Simulation summary

r²SCAN shifted to the HSE06 gap gives K3La2NdO6 (C2/m, #12) a refractive index at long wavelengths of 1.84, an electronic permittivity of 3.37, a refractive index at 589 nm of 1.87, a birefringence at long wavelengths of 0.093, a birefringence at 589 nm of 0.101 and a Abbe number of 36.
r²SCAN shifted to the HSE06 gap gives BiNaO2 (C2/c, #15) a refractive index at long wavelengths of 2.21, an electronic permittivity of 4.87, a refractive index at 589 nm of 2.35, a birefringence at long wavelengths of 0.124, a birefringence at 589 nm of 0.145 and an onset of direct absorption at 1 per μm of 2.69 eV.
r²SCAN+rVV10 shifted to the HSE06 gap predicts that C8H24O12Si8 (R-3, #148) has a refractive index at long wavelengths of 1.51, an electronic permittivity of 2.28, a refractive index at 589 nm of 1.52, a birefringence at long wavelengths of 0.001, a birefringence at 589 nm of 0.001 and a Abbe number of 75.
r²SCAN+U shifted to the HSE06 gap predicts that cubic perovskite CoF3K has a refractive index at long wavelengths of 1.50, an electronic permittivity of 2.25, a refractive index at 589 nm of 1.51, a Abbe number of 74, an onset of direct absorption at 1 per μm of 6.21 eV and a calculated onset above band gap of 1.14 eV. Experimentally, it has a refractive index of 1.468 (powder, at 589 nm, grain immersion) and an electronic permittivity of 2.25 (cubic perovskite).
r²SCAN shifted to the HSE06 gap predicts that Zn3Al2SeS5 (R3) has a refractive index at long wavelengths of 2.25, an electronic permittivity of 5.07, a refractive index at 589 nm of 2.34, a birefringence at long wavelengths of 0.017, a birefringence at 589 nm of 0.018 and a Abbe number of 20.
r²SCAN shifted to the HSE06 gap gives AgF6LiPt (P-31c, #163) a refractive index at long wavelengths of 1.75, an electronic permittivity of 3.07, a refractive index at 589 nm of 1.82, a birefringence at long wavelengths of 0.017, a birefringence at 589 nm of 0.033 and a Abbe number of 12.
r²SCAN shifted to the HSE06 gap predicts that MoO12Y6 (R-3, #148) has a refractive index at long wavelengths of 2.08, an electronic permittivity of 4.32, a refractive index at 589 nm of 2.15, a birefringence at long wavelengths of 0.043, a birefringence at 589 nm of 0.043 and a Abbe number of 20.
r²SCAN+U shifted to the HSE06 gap gives F6FrTiV (Imma, #74) a refractive index at long wavelengths of 1.61, an electronic permittivity of 2.60, a refractive index at 589 nm of 1.84, a birefringence at long wavelengths of 0.055, a birefringence at 589 nm of 0.197 and an onset of direct absorption at 1 per μm of 1.95 eV.